{"compound": "K₂InBiCl₆", "space_group": "R3, rhombohedral", "method": "DD-r²SCANH", "calculated lowest direct bandgap [eV]": 4.329}
{"compound": "Pb₂La₂ZnW₂O₁₂", "space_group": "R-3, rhombohedral", "method": "OFR2", "harmonic average of the effective mass of holes over crystal directions [m0]": 1.427}
{"compound": "β′-molybdenum trioxide", "system": "at 3 GPa", "experimental value": "MoO3 (orthorhombic alpha-MoO3, Pnma): smallest direct gap = 3.2 eV (nanostructure, diffuse reflectance spectroscopy)", "method": "HSE06 hybrid DFT", "calculated lowest direct bandgap [eV]": 3.081}
{"compound": "C₁₄H₈ClNO₂", "space_group": "P2₁2₁2₁, orthorhombic", "system": "at 3 GPa", "method": "HSE06+D3(BJ)", "calculated energy gap [eV]": 2.67}